{"compound": "trigonal MgGeIn2O5", "space_group": "P3m1", "method": "LDA", "mean electron effective mass [m_e]": 0.24}
{"compound": "tetragonal UIr2Si2", "space_group": "P4/nmm", "method": "PBEsol", "remark": "not the ground state", "formation energy [eV/atom]": -0.77}
{"compound": "Co2AlSi", "space_group": "Fm-3m", "system": "spins alternating (001) planes", "method": "PBEsol", "largest spin moment on one atom [μB]": 0.000, "energy relative to the ferromagnetic start [meV per Co atom]": 15.09}
{"compound": "palmierite-type Sr3V2O8", "system": "under biaxial strain of +2% in the (10-10) plane", "method": "PBEsol", "volume [Å³/atom]": 14.2, "experiment": "unstrained Sr3V2O8 (R-3m): volume 14.10 Å³/atom (diffraction)"}
{"compound": "trigonal Sc2AuGa3", "space_group": "P3m1", "system": "shear strain of +3.6% between the [0001] and [11-20] directions", "method": "r2SCAN", "density of states within about 0.2 eV of the Fermi level [states/eV per atom]": 0.230, "energy relative to the unstrained cell [meV/atom]": 5.129, "shear stress [GPa]": 2.484}
{"compound": "wurtzite CdTe", "space_group": "P63mc", "method": "r2SCAN", "mean electron effective mass [m_e]": 0.09, "experiment": "CdTe (zincblende, F-43m): electron mass 0.1 m_e"}
{"compound": "hexagonal Mg7Tl", "space_group": "P-6m2", "method": "r2SCAN", "formation energy [eV/atom]": -0.02}
{"compound": "monoclinic Pb4Ge7C5", "space_group": "Pm", "system": "lattice fixed to that of Sn4Ge7C5", "method": "vdW-DF-C09", "density of states within about 0.4 eV of the Fermi level [states/eV per atom]": 0.265}
{"compound": "rhombohedral VHfCN", "space_group": "R3m", "method": "PBEsol", "lattice constant a [Å]": 3.076, "lattice constant c [Å]": 14.93, "density [g/cm³]": 10.40, "mean distance to the nearest neighbour [Å]": 2.136}
{"compound": "trigonal Mo3TaSe8", "space_group": "P-3m1", "method": "rVV10", "remark": "doubtful: it includes the strain energy of another functional's geometry", "formation energy [eV/atom]": -0.42}
{"compound": "trigonal Mg4Hg2STe5", "space_group": "P3m1", "method": "TM", "remark": "doubtful: it includes the strain energy of another functional's geometry", "formation energy [eV/atom]": -0.57}
{"compound": "triclinic C11H15CuCl2N2O2", "space_group": "P1", "method": "r²SCAN+D3(BJ)-ATM", "volume [Å³/atom]": 9.7}